We ran rev-vdW-DF2 on a 2D slab of calcium chloride (space group No. 166) (1-layer) and found that its ΔEf is -2.6 eV per atom.

When TiRuV2O6 (space group R3) is calculated with revPBE (remark: doubtful: it includes the strain energy of another functional's geometry), the ΔEf is -2.0 eV per atom.

When scandium aluminate (space group No. 161) is calculated with r²SCAN, the ΔEf is -3.5 eV per atom.

We ran r2SCAN+rVV10 on W3MoSe4Te2S2 (space group No. 6) (remark: doubtful: it includes the strain energy of another functional's geometry) and found that its ΔEf is -0.6 eV per atom.

When Al4As3P (space group P-43m) is calculated with LAK, the ΔEf is -0.6 eV per atom.

We ran PBE on SnPtS2Se2 (space group No. 44) and found that its ΔEf is -0.4 eV per atom.

When Si2Se3S (space group No. 5) is calculated with PBE+D3 (remark: doubtful: it includes the strain energy of another functional's geometry), the ΔEf is -0.5 eV per atom.

We ran PBE+D3(BJ) on WSSe (space group P-3m1) and found that its ΔEf is -0.8 eV per atom.

We ran PET-OMat-S (machine-learned potential) on Fe2NiC (space group Cc) and found that its ΔEf is 0.1 eV per atom.

When Cd3In2GeO8 (space group No. 8) is calculated with r²SCAN (remark: doubtful: it includes the strain energy of another functional's geometry), the ΔEf is -1.5 eV per atom.

We ran LDA on SnGe2O6 (space group C2) (remark: doubtful: it includes the strain energy of another functional's geometry) and found that its ΔEf is -1.8 eV per atom.

When Bi2Sb2Se3STe2 (space group No. 6) is calculated with PBE+D3(BJ), the ΔEf is -0.3 eV per atom.

When a sheet of In3GaS4 is calculated with PBE (remark: doubtful: it includes the strain energy of another functional's geometry), the ΔEf is -0.5 eV per atom.

When Pt3TeSe5 (space group No. 146) is calculated with SevenNet-l3i5 (machine-learned potential) (remark: doubtful: it includes the strain energy of another functional's geometry), the ΔEf is -0.4 eV per atom.

When the calcium zinc nitride Ca2ZnN2 (space group No. 139) is calculated with PBE+D3(BJ) (remark: doubtful: it includes the strain energy of another functional's geometry), the ΔEf is -0.8 eV per atom. Measurements on it find a formation enthalpy of -379 kJ/mol, or -0.785 eV/atom (298 K, calorimetry).

We ran PET-OMat-S (machine-learned potential) on the chromium iron antimonide CrFeSb2 (space group No. 164) and found that its ΔEf is 0.1 eV per atom.

When zinc-blende indium phosphide (space group No. 216) is calculated with SevenNet-l3i5 (machine-learned potential), the ΔEf is -0.2 eV per atom. In the lab, InP (F-43m) shows a formation enthalpy of -75 kJ/mol, or -0.39 eV/atom (298 K, thermochemical tables).

When cubic magnesium stannide is calculated with PBE, the ΔEf is -0.2 eV per atom. Experiment gives it a formation enthalpy of -76.57 kJ/mol (antifluorite, 300 K).

We ran r²SCAN on Y8BiSb3S6 (space group No. 187) (remark: doubtful: it includes the strain energy of another functional's geometry) and found that its ΔEf is -1.8 eV per atom.

When In3GaSe5S (space group P1) is calculated with LDA, the ΔEf is -0.5 eV per atom.

When CdSnGe2Te2 (space group No. 160) is calculated with MACE-MPA-0 (machine-learned potential) (remark: doubtful: it includes the strain energy of another functional's geometry), the ΔEf is 0.0 eV per atom.

We ran SevenNet-0 (machine-learned potential) on HfPtBi (space group I4mm) and found that its ΔEf is -0.6 eV per atom.

We ran WC on AlB2-type yttrium disilicide (remark: doubtful: it includes the strain energy of another functional's geometry) and found that its ΔEf is -0.6 eV per atom.

When a 2D slab of Sb2Se2Te (space group No. 160) (1-layer) is calculated with optB88-vdW (remark: doubtful: it includes the strain energy of another functional's geometry), the ΔEf is -0.2 eV per atom.